DFT results

C₁₃H₁₅ClN₂O (P2₁, #4); r2SCAN+rVV10; B/G 2.07; longitudinal sound velocity v_L 3.95 km s⁻¹; transverse sound velocity 2.14 km s⁻¹; Debye sound velocity v_D 2.39 km s⁻¹; Debye temperature (Θ_D) 343 K; theoretical minimum κ_L 1.1 W m-1 K-1
C₄H₁₀ClNO (P-1, #2); r2SCAN+rVV10; B/G 2.39; longitudinal sound velocity v_L 4.04 km s⁻¹; transverse sound velocity 2.10 km s⁻¹; Debye sound velocity v_D 2.35 km s⁻¹; Debye temperature (Θ_D) 339 K; theoretical minimum κ_L 1.1 W m-1 K-1
Sr₂AsN₂ (C2/m, #12); r2SCAN meta-GGA; B/G 2.07; longitudinal sound velocity v_L 3.71 km s⁻¹; transverse sound velocity 2.01 km s⁻¹; Debye sound velocity v_D 2.25 km s⁻¹; Debye temperature (Θ_D) 234 K; theoretical minimum κ_L 0.53 W m-1 K-1
potassium holmium beryllium fluoride (KHoBeF₆) (P2₁/m, #11); r2SCAN meta-GGA; B/G 1.86; longitudinal sound velocity v_L 4.50 km s⁻¹; transverse sound velocity 2.52 km s⁻¹; Debye sound velocity v_D 2.80 km s⁻¹; Debye temperature (Θ_D) 356 K; theoretical minimum κ_L 0.96 W m-1 K-1
BaRhBi₂ intermetallic (Cmcm, #63); r2SCAN+rVV10 (remark: metallic, and in good metals electrons carry most of the heat); B/G 2.61; longitudinal sound velocity v_L 3.14 km s⁻¹; transverse sound velocity 1.58 km s⁻¹; Debye sound velocity v_D 1.77 km s⁻¹; Debye temperature (Θ_D) 171 K; theoretical minimum κ_L 0.37 W m-1 K-1
strontium germanide (Sr₃Ge₂) (P4/mbm, #127); r2SCAN meta-GGA (remark: metallic, and in good metals electrons carry most of the heat); B/G 2.00; longitudinal sound velocity v_L 3.60 km s⁻¹; transverse sound velocity 1.97 km s⁻¹; Debye sound velocity v_D 2.20 km s⁻¹; Debye temperature (Θ_D) 205 K; theoretical minimum κ_L 0.41 W m-1 K-1
Mo3Ir (Pm-3n); r2SCAN meta-GGA (remark: metallic, and in good metals electrons carry most of the heat); B/G 2.54; longitudinal sound velocity v_L 5.92 km s⁻¹; transverse sound velocity 3.01 km s⁻¹; Debye sound velocity v_D 3.37 km s⁻¹; Debye temperature (Θ_D) 404 K; theoretical minimum κ_L 1.1 W m-1 K-1; vs expt.: Debye temperature = 452 K (calorimetric, specific heat)
Sr₂P₄O₁₂·6H₂O (P-1, #2); r2SCAN meta-GGA; B/G 1.97; longitudinal sound velocity v_L 5.25 km s⁻¹; transverse sound velocity 2.89 km s⁻¹; Debye sound velocity v_D 3.22 km s⁻¹; Debye temperature (Θ_D) 438 K; theoretical minimum κ_L 1.3 W m-1 K-1
Na2N2O3·H2O (Pbcm); r2SCAN meta-GGA; B/G 3.00; longitudinal sound velocity v_L 5.08 km s⁻¹; transverse sound velocity 2.44 km s⁻¹; Debye sound velocity v_D 2.75 km s⁻¹; Debye temperature (Θ_D) 378 K; theoretical minimum κ_L 1.2 W m-1 K-1
Sr4Au (Pm-3m); r2SCAN meta-GGA (remark: metallic, and in good metals electrons carry most of the heat); B/G 1.80; longitudinal sound velocity v_L 2.98 km s⁻¹; transverse sound velocity 1.68 km s⁻¹; Debye sound velocity v_D 1.87 km s⁻¹; Debye temperature (Θ_D) 154 K; theoretical minimum κ_L 0.27 W m-1 K-1
GaLa₄AsSe₂ (P2/m, #10); r2SCAN+rVV10 (remark: metallic, and in good metals electrons carry most of the heat); B/G 1.81; longitudinal sound velocity v_L 4.31 km s⁻¹; transverse sound velocity 2.43 km s⁻¹; Debye sound velocity v_D 2.71 km s⁻¹; Debye temperature (Θ_D) 261 K; theoretical minimum κ_L 0.54 W m-1 K-1
yttrium ruthenium tin carbide (Y₂RuSnC) (P4/mmm, #123); r2SCAN meta-GGA (remark: metallic, and in good metals electrons carry most of the heat); B/G 2.20; longitudinal sound velocity v_L 5.16 km s⁻¹; transverse sound velocity 2.75 km s⁻¹; Debye sound velocity v_D 3.07 km s⁻¹; Debye temperature (Θ_D) 338 K; theoretical minimum κ_L 0.81 W m-1 K-1